DFT results

Task: estimate the GGA-PBEsol result for tetragonal MnFe3N (P4/mmm).
Answer: a-axis length 3.746 Å, lattice parameter c 3.660 Å, density ρ 7.645 g cm⁻³ and ⟨d_NN⟩ 2.005 Å

Task: estimate the GGA-PBEsol result for rhombohedral In5Ga2PAs6 (R3m) (-1.5% biaxial strain in the (0001) plane).
Answer: a-axis length 4.137 Å, lattice parameter c 72.80 Å, density ρ 5.512 g cm⁻³, ⟨d_NN⟩ 2.532 Å, shortest As–neighbor distance in the first coordination shell 2.449 Å and maximum first-shell As–neighbour separation r_max 2.634 Å

When unstrained AgTlI2 (I4/mcm) is measured, a = 8.34, c = 7.66 Å (diffraction).
Task: estimate the GGA-PBEsol result for tetragonal AgTlI2 (I4/mcm) (+0.5% biaxial strain in the (001) plane).
Answer: a-axis length 8.247 Å, lattice parameter c 7.539 Å, density ρ 7.333 g cm⁻³, ⟨d_NN⟩ 3.011 Å, shortest I–neighbor distance in the first coordination shell 2.827 Å and maximum first-shell I–neighbour separation r_max 2.827 Å

Task: estimate the GGA-PBE result for an isolated sheet of tin monoxide.
Answer: a-axis length 3.849 Å, ⟨d_NN⟩ 2.257 Å, z_max − z_min of the atomic positions 2.359 Å, shortest O–neighbor distance in the first coordination shell 2.257 Å and maximum first-shell O–neighbour separation r_max 2.257 Å

When KNiF3 (Pm-3m) is measured, a = 4.012 Å (perovskite, cubic or pseudocubic cell) and the density is 3.99 g/cm³ (perovskite).
Q: What does GGA-PBE give for cubic perovskite KNiF3 (Pm-3m) (remark: not the ground state)?
A: The a-axis length is 4.070 Å, the density ρ is 3.813 g cm⁻³, the ⟨d_NN⟩ is 2.203 Å, the shortest Ni–neighbor distance in the first coordination shell is 2.035 Å and the maximum first-shell Ni–neighbour separation r_max is 2.035 Å.

Task: estimate the r²SCAN result for In2GaTe2Se (Immm).
Answer: a-axis length 4.213 Å, lattice parameter b 6.109 Å, lattice parameter c 12.63 Å, density ρ 6.473 g cm⁻³, ⟨d_NN⟩ 2.923 Å and shortest Se–neighbor distance in the first coordination shell 2.896 Å

Task: estimate the r²SCAN result for orthorhombic Si3GeSn2 (Imm2) (-1% biaxial strain in the (001) plane).
Answer: a-axis length 4.059 Å, lattice parameter b 4.087 Å, lattice parameter c 17.83 Å, density ρ 4.427 g cm⁻³, ⟨d_NN⟩ 2.470 Å and shortest Sn–neighbor distance in the first coordination shell 2.563 Å

When unstrained CdH2O2 (CdI2 type, P-3m1) is measured, a = 3.48, c = 4.67 Å. When unstrained CdH2O2 (P-3m1) is measured, the density is 4.79 g/cm³ (given as specific gravity).
Task: estimate the r²SCAN+rVV10 result for hexagonal CdH2O2 (+3% uniaxial strain along [11-20]).
Answer: a-axis length 3.503 Å, lattice parameter c 4.518 Å, density ρ 4.960 g cm⁻³, ⟨d_NN⟩ 1.235 Å, shortest O–neighbor distance in the first coordination shell 0.969 Å and maximum first-shell O–neighbour separation r_max 0.969 Å

Q: What does PBE+D3(BJ) give for trigonal AgSbOTe (P3m1) (at 2 GPa)?
A: The a-axis length is 3.402 Å, the lattice parameter c is 24.29 Å, the density ρ is 7.637 g cm⁻³, the ⟨d_NN⟩ is 2.441 Å, the shortest Ag–neighbor distance in the first coordination shell is 2.315 Å and the maximum first-shell Ag–neighbour separation r_max is 2.919 Å.

Q: What does GGA-PBEsol give for TiVO4 (Cmmm) (+1% uniaxial strain along [001])?
A: The a-axis length is 6.419 Å, the lattice parameter b is 6.480 Å, the lattice parameter c is 2.903 Å, the density ρ is 4.477 g cm⁻³, the ⟨d_NN⟩ is 1.924 Å and the shortest V–neighbor distance in the first coordination shell is 1.916 Å.

As measured, unstrained CsSbP2O8 (P-3) has a = 4.825, c = 9.226 Å (293 K, diffraction).
Q: What does GGA-PBEsol give for trigonal CsSbP2O8 (P-3) (-0.8% uniaxial strain along [0001])?
A: The a-axis length is 4.860 Å, the lattice parameter c is 9.134 Å, the density ρ is 3.952 g cm⁻³, the ⟨d_NN⟩ is 1.705 Å, the shortest Cs–neighbor distance in the first coordination shell is 3.106 Å and the maximum first-shell Cs–neighbour separation r_max is 3.106 Å.

Task: estimate the GGA-PBEsol result for orthorhombic ordered Sn0.25Si0.75C (Pmm2).
Answer: a-axis length 3.191 Å, lattice parameter b 6.416 Å, lattice parameter c 4.527 Å, density ρ 4.497 g cm⁻³ and ⟨d_NN⟩ 1.919 Å

In the lab, unstrained ZrCuSiAs (ZrCuSiAs type, P4/nmm) shows a = 3.674, c = 9.571 Å.
Q: What does r²SCAN give for tetragonal ZrCuSiAs (P4/nmm) (-1% biaxial strain in the (001) plane)?
A: The a-axis length is 3.614 Å, the lattice parameter c is 9.808 Å, the density ρ is 6.682 g cm⁻³, the ⟨d_NN⟩ is 2.576 Å, the shortest Cu–neighbor distance in the first coordination shell is 2.499 Å and the maximum first-shell Cu–neighbour separation r_max is 2.556 Å.

Task: estimate the GGA-PBE result for cubic Cs4SnS4 (P-43m).
Answer: a-axis length 7.125 Å, density ρ 3.574 g cm⁻³ and ⟨d_NN⟩ 2.930 Å

Q: What does LDA give for rhombohedral ScGa2AlO6 (R3)?
A: The a-axis length is 4.971 Å, the lattice parameter c is 13.45 Å, the density ρ is 5.321 g cm⁻³ and the ⟨d_NN⟩ is 1.906 Å.

Q: What does GGA-PBE give for rhombohedral ordered In0.5Ga0.5As (R-3m) (-0.8% biaxial strain in the (0001) plane)?
A: The a-axis length is 3.913 Å, the lattice parameter c is 19.50 Å, the density ρ is 6.440 g cm⁻³, the ⟨d_NN⟩ is 2.742 Å, the shortest As–neighbor distance in the first coordination shell is 2.698 Å and the maximum first-shell As–neighbour separation r_max is 2.874 Å.

Task: estimate the GGA-PBEsol result for rhombohedral InAlO3 (R3c) (-2% biaxial strain in the (0001) plane).
Answer: a-axis length 5.047 Å, lattice parameter c 13.54 Å, density ρ 6.329 g cm⁻³, ⟨d_NN⟩ 1.915 Å, shortest In–neighbor distance in the first coordination shell 2.083 Å and maximum first-shell In–neighbour separation r_max 2.267 Å

Task: estimate the rev-vdW-DF2 result for ScGe2SbTe5 (P3m1).
Answer: a-axis length 4.215 Å, lattice parameter c 17.05 Å, density ρ 6.014 g cm⁻³, ⟨d_NN⟩ 2.929 Å, shortest Sb–neighbor distance in the first coordination shell 2.973 Å and maximum first-shell Sb–neighbour separation r_max 3.270 Å

Task: estimate the GGA-PBE result for hexagonal Mn3IrAl3Sn (P-6m2) (-2.4% biaxial strain in the (0001) plane).
Answer: a-axis length 5.256 Å, lattice parameter c 4.627 Å, density ρ 8.353 g cm⁻³, ⟨d_NN⟩ 2.600 Å, shortest Ir–neighbor distance in the first coordination shell 2.628 Å and maximum first-shell Ir–neighbour separation r_max 2.763 Å

Task: estimate the GGA-PBE result for monoclinic V7Cr2Ni6 (P2/m).
Answer: a-axis length 8.831 Å, lattice parameter b 4.556 Å, lattice parameter c 8.934 Å and interaxial angle β in the conventional cell 90.40 °

Q: What does r²SCAN give for tetragonal YInF6 (P4/mmm) (+1.5% biaxial strain in the (110) plane)?
A: The a-axis length is 4.258 Å, the lattice parameter c is 8.596 Å, the density ρ is 3.387 g cm⁻³, the ⟨d_NN⟩ is 2.110 Å, the shortest In–neighbor distance in the first coordination shell is 2.079 Å and the maximum first-shell In–neighbour separation r_max is 2.129 Å.

Experiment gives K2SnCl6 (Fm-3m) a = 10.003 Å (K2PtCl6 type) and a density of 2.687 g/cm³ (specific gravity).
Q: What does GGA-PBEsol give for cubic potassium hexachlorostannate (Fm-3m)?
A: The a-axis length is 9.920 Å, the density ρ is 2.787 g cm⁻³ and the ⟨d_NN⟩ is 2.675 Å.

Task: estimate the LDA result for orthorhombic AgSb2Au (Cmmm) (at 3 GPa).
Answer: a-axis length 3.054 Å, lattice parameter b 5.535 Å, lattice parameter c 9.854 Å, density ρ 10.93 g cm⁻³, ⟨d_NN⟩ 2.893 Å and shortest Sb–neighbor distance in the first coordination shell 2.888 Å

Task: estimate the GGA-PBEsol result for monoclinic Au2CuIn3Sn6 (Cm).
Answer: a-axis length 23.66 Å, lattice parameter b 4.329 Å, lattice parameter c 5.794 Å, density ρ 8.475 g cm⁻³, ⟨d_NN⟩ 2.785 Å and interaxial angle β in the conventional cell 90.92 °

Q: What does GGA-PBE give for rhombohedral K4ZnCSe (R3m) (-2% biaxial strain in the (0001) plane)?
A: The a-axis length is 5.425 Å, the lattice parameter c is 25.59 Å, the density ρ is 2.389 g cm⁻³, the ⟨d_NN⟩ is 2.679 Å, the shortest K–neighbor distance in the first coordination shell is 2.851 Å and the maximum first-shell K–neighbour separation r_max is 4.062 Å.

Task: estimate the GGA-PBE result for monoclinic Ag2Cu3NiSn2 (Pm) (-3.6% biaxial strain in the (001) plane).
Answer: a-axis length 4.844 Å, lattice parameter b 4.299 Å, lattice parameter c 6.090 Å, density ρ 9.205 g cm⁻³, ⟨d_NN⟩ 2.647 Å and shortest Cu–neighbor distance in the first coordination shell 2.559 Å

Q: What does GGA-PBEsol give for rhombohedral PbHgSSe (R3m) (at 2 GPa)?
A: The a-axis length is 4.079 Å, the lattice parameter c is 19.54 Å, the density ρ is 9.179 g cm⁻³, the ⟨d_NN⟩ is 2.810 Å, the shortest Se–neighbor distance in the first coordination shell is 2.831 Å and the maximum first-shell Se–neighbour separation r_max is 2.979 Å.

Q: What does GGA-PBE give for rhombohedral ordered Sc0.6In0.4N (R-3m) (-0.75% biaxial strain in the (0001) plane)?
A: The a-axis length is 3.239 Å, the lattice parameter c is 39.48 Å, the density ρ is 6.034 g cm⁻³, the ⟨d_NN⟩ is 2.268 Å, the shortest Sc–neighbor distance in the first coordination shell is 2.247 Å and the maximum first-shell Sc–neighbour separation r_max is 2.278 Å.

Q: What does GGA-PBEsol give for orthorhombic ordered Hf1.5Ti0.5N (Amm2)?
A: The a-axis length is 3.175 Å, the lattice parameter b is 7.498 Å, the lattice parameter c is 7.221 Å, the density ρ is 11.81 g cm⁻³, the ⟨d_NN⟩ is 2.149 Å and the shortest N–neighbor distance in the first coordination shell is 2.092 Å.

Q: What does GGA-PBEsol give for rhombohedral InGa2AlO6 (R3)?
A: The a-axis length is 5.066 Å, the lattice parameter c is 13.57 Å, the density ρ is 6.232 g cm⁻³, the ⟨d_NN⟩ is 1.932 Å, the shortest Ga–neighbor distance in the first coordination shell is 1.944 Å and the maximum first-shell Ga–neighbour separation r_max is 2.101 Å.

Q: What does r²SCAN give for rhombohedral Cd3ZnSeTe3 (R3m) (at 1.5 GPa)?
A: The a-axis length is 4.432 Å, the lattice parameter c is 43.66 Å, the density ρ is 5.797 g cm⁻³, the ⟨d_NN⟩ is 2.674 Å, the shortest Te–neighbor distance in the first coordination shell is 2.622 Å and the maximum first-shell Te–neighbour separation r_max is 2.814 Å.

Task: estimate the r²SCAN+rVV10 result for monoclinic Sn2Ge2SSe3 (Pm) (at 1.5 GPa).
Answer: a-axis length 4.448 Å, lattice parameter b 3.902 Å, lattice parameter c 10.98 Å, density ρ 5.680 g cm⁻³, ⟨d_NN⟩ 2.575 Å and shortest Sn–neighbor distance in the first coordination shell 2.594 Å